Computed values

ordered Mg₀.₂₅Cd₀.₇₅O (P4̄3m, cubic) by r²SCAN -> elongation of the equilibrium crystal habit 1, equilibrium crystal shape (ECS) flatness 1, weighted surface energy γ̄ (Wulff shape) 1.04 J m-2, E_f of a 5 nm nanoparticle -1.455 eV per atom, sphericity of the Wulff shape 0.909
olivine lithium magnesium phosphate by r2SCAN+U, scaled to measurement -> Eem(Mn²⁺) from r²SCAN+U 1.89 eV
cupric oxide (CuO) (P4₂/mmc, tetragonal) by r²SCAN -> net spin moment 0.00 Bohr magnetons per atom
FeRu₃O₈ (iron ruthenium oxide) (Immm, orthorhombic) by r²SCAN -> net spin moment 0.19 Bohr magnetons per atom
bixbyite-type praseodymium(III) oxide by r²SCAN (remark: 4f moments left out) -> net spin moment 0.00 Bohr magnetons per atom
intermetallic GdPd₂Ga(101) surface (Pnma, orthorhombic) by r²SCAN -> γ_surf 1.22 J m-2
Zr₃TeCl₇ (P3̄m1, trigonal) by r2SCAN+rVV10 -> calculated band gap 0.62 eV
ThAu2 (P6/mmm), (10-11) surface by r2SCAN+rVV10 -> work function φ 3.66 eV
NaLuO₂ (sodium lutetium oxide) (R3̄m, rhombohedral) by r2SCAN+rVV10 -> elongation of the equilibrium crystal habit 1, equilibrium crystal shape (ECS) flatness 1.16, percentage of total facet area from the dominant form in the equilibrium morphology 84 %, weighted surface energy γ̄ (Wulff shape) 1.06 J m-2, E_f of a 5 nm nanoparticle -2.988 eV per atom, sphericity of the Wulff shape 0.84
Sc4C3 (I-43d) by HSE06 -> calculated band gap 0.97 eV
Sr2Mg17 (R-3m), no spin by r²SCAN -> volume per atom 25.7 A^3/atom [experiment: Sr2Mg17 (P63/mmc): volume 26.19 Å³/atom (diffraction)]
TaTe₃ (tantalum telluride) (Cmcm, orthorhombic) by r2SCAN+D4 -> net spin moment 0.00 Bohr magnetons per atom
CaYPt₄Si₄ (calcium yttrium platinum silicide) (P4mm, tetragonal) by r²SCAN -> calculated band gap 0.00 eV
Hf3Re (Immm), (010) surface by GGA-PBEsol -> work function φ 4.35 eV
Pr2Rh5B4 (Fmmm) by r²SCAN (remark: 4f moments left out) -> net spin moment 0.00 Bohr magnetons per atom
PtTl (P63/mmc) by r2SCAN+rVV10 -> K0 116 GPa
Nb₃SeS₃ (P2₁/m, monoclinic) by r²SCAN -> weighted surface energy γ̄ (Wulff shape) 0.80 J m-2, percentage of total facet area from the dominant form in the equilibrium morphology 20 %, equilibrium crystal shape (ECS) flatness 1.02, elongation of the equilibrium crystal habit 1.15, sphericity of the Wulff shape 0.94, E_f of a 5 nm nanoparticle -1.113 eV per atom
intermetallic Zr₆AuIn(210) surface (Pm3̄, cubic) by r²SCAN -> work function φ 3.72 eV
inverse spinel Mg2TiO4 (Imma) by HSE06 -> calculated band gap 4.36 eV
Mg16Cr7N24S (Pm) by HSE06 -> ΔHf -0.59 eV per atom
Sr₂TeF₂ (P3̄m1, trigonal) by r²SCAN -> ΔHf -3.25 eV per atom
intermetallic Pd₆Au₂Al(301) surface (P4₂/mnm, tetragonal) by RPBE (remark: on (301), next to Al, Au and Pd) -> E_ads(dissociated O₂, adjacent fragments, RPBE) -2.15 eV
ordered Cd₀.₅Zn₀.₅S (P4̄m2, tetragonal) by r2SCAN+rVV10 -> elongation of the equilibrium crystal habit 1, equilibrium crystal shape (ECS) flatness 1.01, percentage of total facet area from the dominant form in the equilibrium morphology 68 %, weighted surface energy γ̄ (Wulff shape) 0.62 J m-2, E_f of a 5 nm nanoparticle -0.749 eV per atom, sphericity of the Wulff shape 0.91
MnSc₇In₈Se₁₆ (manganese scandium indium selenide) (C2/m, monoclinic) by HSEsol -> ΔHf -1.25 eV per atom